DFT results

| formula | space group | functional | cell volume per atom [Å³/atom] | experimental value |
|---|---|---|---|---|
| niobium nitride NbN | #109 | PBEsol | 10.7 | NbN (Fm-3m): volume 10.47 Å³/atom (diffraction) |